{"compound": "ordered Al₀.₅In₀.₅N", "space_group": "P4̄m2, No. 115", "method": "HSEsol", "computed energy band gap [eV]": 2.23, "experiment": "Al0.5In0.5N (alloy, wurtzite, P63mc): optical gap 2.56 eV (film, sputtered on sapphire, degenerate n-type 10^20-10^21 cm-3, Burstein-Moss shifted)"}
{"compound": "AlTi", "space_group": "P3̄m1, No. 164", "system": "(101̄0) facet, 10.2 Å film", "method": "DFT (LDA)", "computed energy band gap [eV]": 0.00, "experiment": "bulk AlTi (phase not stated): band gap 0 eV (metallic, no gap)"}
{"compound": "S₂W", "space_group": "Pmn2₁, No. 31", "system": "sheet, 2 layers", "method": "rev-vdW-DF2", "DOS within ~0.2 eV of E_F [states/eV per atom]": 0.260}
{"compound": "HfSSe", "space_group": "P3m1, No. 156", "system": "sheet, 2 layers", "method": "PBE0@PBE", "ionization energy [eV]": 6.51}
{"compound": "ordered Sc₀.₅In₀.₅N", "space_group": "P4/mmm, No. 123", "system": "(110) facet, 6.8 Å film", "method": "DFT-PBE", "remark": "doubtful: it includes the strain energy of another functional's geometry", "surface energy σ [J/m2]": 0.89}
{"compound": "B11 TiAg", "space_group": "P4/nmm", "system": "(100) surface, 10.2 Å film", "method": "DFT-PBE", "workfunction [eV]": 3.62}
{"compound": "ordered Cd₀.₆Hg₀.₂Zn₀.₂Te", "space_group": "Cm, No. 8", "method": "Stillinger-Weber (force field)", "bulk elastic modulus [GPa]": 45}
{"compound": "Cu2InGaO4", "space_group": "P-3m1", "system": "Zn substituting for Ga, 1 in 4", "method": "DFT-PBE", "computed max. energy gap near E_F [eV]": 0.468, "computed occupied-unoccupied gap [eV]": 0.000}
{"compound": "PS₃Sn", "space_group": "R3̄, No. 148", "system": "sheet, 2 layers", "method": "r²SCAN+rVV10", "directionally averaged hole effective mass (harmonic mean) [mₑ]": 0.518}
{"compound": "Cl₆CrTi", "space_group": "C2, No. 5", "method": "rev-vdW-DF2", "net magnetization [Bohr magnetons per atom]": 0.50}
{"compound": "BeP₂Sn", "system": "(110) film, about 10 Å thick (on the ordered crystal's own axes), with Sb for the outermost P", "method": "HSE06@PBE", "ionization energy [eV]": 4.79}
{"compound": "Ge3Si", "space_group": "R3m", "method": "DFT-HSE06", "computed max. energy gap near E_F [eV]": 1.180, "computed occupied-unoccupied gap [eV]": 1.180}
{"compound": "ordered Ga₀.₂₅Al₀.₇₅Sb₀.₅As₀.₅", "space_group": "Pm, No. 6", "method": "DFT (LDA)", "atomic volume [A^3/atom]": 25.1}
{"compound": "Mo", "system": "(111) film, about 13 Å thick, with Nb for the outermost Mo", "method": "DFT-PBE", "workfunction [eV]": 3.49}
{"compound": "Si₅Sn", "space_group": "P31m, No. 157", "system": "neutral H interstitial, 36-atom cell, Si-rich", "method": "DFT (LDA)", "remark": "doubtful: it includes the strain energy of another functional's geometry", "defect formation energy [eV]": 0.76}
{"compound": "ordered Mg₀.₁₂₅Zn₀.₈₇₅O", "space_group": "P3m1, No. 156", "system": "Fe incorporated on the Zn sublattice (site 7 of 7), 1 in 21", "method": "DFT-PBEsol", "unit-cell edge length a [angstrom]": 3.242, "unit-cell edge length c [angstrom]": 20.79, "⟨d⟩ from the doped site to its 4 NNs [angstrom]": 1.952, "volumetric strain based on volume per atom [%]": 0.278}
{"compound": "Al₂FeMnSn₂", "space_group": "P4̄m2, No. 115", "system": "(001) facet, 12.0 Å film", "method": "DFT-PBE", "net magnetization [Bohr magnetons per atom]": 0.32}
{"compound": "Bi₂Ca", "space_group": "Cmcm, No. 63", "system": "(001) facet, 11.3 Å film", "method": "DFT-PBE", "remark": "doubtful: it includes the strain energy of another functional's geometry", "surface energy σ [J/m2]": 0.50}
{"compound": "wurtzite SZn", "space_group": "P6₃mc, No. 186", "system": "(101̄0) facet, 9.8 Å film", "method": "HSE06@PBE", "ionization energy [eV]": 6.79, "experiment": "SZn (phase not stated): ionisation energy 7.5 eV (photothreshold)"}
{"compound": "ordered In₀.₂Ga₀.₈As₀.₈P₀.₂", "space_group": "I4̄, No. 82", "method": "PET-OMat-S+D3(BJ) (machine-learned potential)", "elastic tensor component C44 [GPa]": 49.09, "highest zone-center phonon frequency of the computed cell [cm-1]": 343.4, "mixing energy relative to InGa₄As₅ and InGa₄P₅ in the I4̄ structure [meV per atom]": 2.441, "isotropic Poisson ratio (VRH)": 0.261, "Vickers hardness predicted by an empirical model [GPa]": 5.562, "polycrystalline longitudinal sound velocity [km s⁻¹]": 4.702}
{"compound": "ordered Ga₀.₅Al₀.₅N", "space_group": "P3m1, No. 156", "system": "(112̄0) facet, 4.7 Å film", "method": "DFT (LDA)", "surface energy σ [J/m2]": 2.43}
{"compound": "MgZn3O4", "space_group": "Pm-3m", "system": "neutral O vacancy (next to 2 Mg and 4 Zn), 32-atom cell, from the pure elements", "method": "DFT-PBE", "remark": "doubtful: it includes the strain energy of another functional's geometry", "defect formation energy [eV]": 4.83}
{"compound": "BBe₂", "system": "(111) film, about 11 Å thick", "method": "DFT-PBEsol", "DOS within ~0.2 eV of E_F [states/eV per atom]": 0.318}
{"compound": "PbS", "space_group": "P63mc", "method": "DFT-HSE06", "computed max. energy gap near E_F [eV]": 0.712, "computed occupied-unoccupied gap [eV]": 0.712, "experiment": "PbS (Fm-3m): band gap 0.41 eV (powder, diffuse reflectance)"}
{"compound": "Co₂Fe₃Ni", "space_group": "Cmmm, No. 65", "method": "EAM (force field)", "remark": "doubtful: it relaxed to a cell whose proportions differ from the given one's by over 8%; without LO-TO splitting", "highest phonon wavenumber at q = 0 (without LO–TO splitting) [cm-1]": 310}
{"compound": "ordered Ga₀.₅Al₀.₅P", "space_group": "P3m1, No. 156", "method": "DFT-PBE", "atomic volume [A^3/atom]": 20.9}
{"compound": "ordered Ga₂Se₀.₅S₂.₅", "space_group": "P1, No. 1", "method": "DFT-PBE", "density ρ [g/cm3]": 3.694, "mean NN distance [angstrom]": 2.327, "unit-cell edge length a [angstrom]": 6.476, "lattice parameter b [angstrom]": 6.578, "unit-cell edge length c [angstrom]": 6.620, "mean bond length at the Se site for 2-fold coordination [angstrom]": 2.362}
{"compound": "AsIn₃NP", "space_group": "P3m1, No. 156", "system": "Se incorporated on the P sublattice, 1 in 4", "method": "PET-MAD-S 1.6 (machine-learned potential)", "substitution energy [eV]": -0.53}
{"compound": "NaCl-type INa", "method": "DFT-PBEsol", "static dielectric constant ε_0": 7.3, "experiment": "static permittivity 7.28 (298 K)"}
{"compound": "NiAs-type PtSb", "space_group": "P63/mmc", "system": "neutral Pt vacancy, 32-atom cell, Sb-rich", "method": "MACE-MPA-0 (machine-learned potential)", "defect formation energy [eV]": -0.20}
{"compound": "CdZn4S3Se2", "space_group": "Cm", "method": "DFT (LDA)", "atomic volume [A^3/atom]": 20.9}
{"compound": "ordered Ga₀.₄Al₀.₆P₀.₈As₀.₂", "space_group": "Cm, No. 8", "system": "(010) facet, 7.8 Å film", "method": "revPBE", "remark": "doubtful: it includes the strain energy of another functional's geometry", "surface energy σ [J/m2]": 0.72}